Calculated properties

In the lab, BaSe (Fm-3m) at ambient pressure shows a highest zone-centre phonon of 100 cm⁻¹ (infrared reflection TO mode). With LAK, we obtain for rock-salt barium selenide (Fm-3m) (1.5 GPa) (remark: without LO-TO splitting) an ω_max(Γ) of 114 1/cm.
Calculations on ZnMn2Se4 (Fd-3m) ((001) in-plane biaxial strain of -0.5%) with DFT (PBEsol) yield an average volume per atom of 20.3 Å³/atom.
Calculations on TaTiN2 (P4/mmm) ((001) in-plane biaxial strain of +2.4%) with DFT (PBEsol) yield a density of states N(E) averaged over approximately E_F ± 0.2 eV of 0.433 states/eV per atom and a mean Fermi velocity ⟨v_F⟩ of 8.470 10⁵ m/s.
Calculations on BaFeCrF7 (C2/c) with PBE+U yield a total magnetic moment per atom of 0.00 μ_B/atom.